Calculated properties

BaAgSi (P213), (001) surface, 13.6 Å film | DFT-LDA | calculated E$_{gap}$ 0.00 eV
Y2SnN (R-3m), neutral Sn vacancy, 28-atom cell, from the pure elements | vdW-DF-cx (remark: doubtful: it includes the strain energy of another functional's geometry) | defect formation energy 2.53 eV
cubic MgPtAs (F$\bar{4}$3m, cubic) | r2SCAN+SOC (remark: doubtful: it includes the strain energy of another functional's geometry) | formation energy from the elements -0.65 eV atom⁻¹
tetragonal LaMnSi(100) slab (P4/nmm, tetragonal), 8.0 Å thick | DFT (PBEsol) | work function φ 2.92 eV [experimental value: LaMnSi (P4/nmm): work function = 3.2 eV]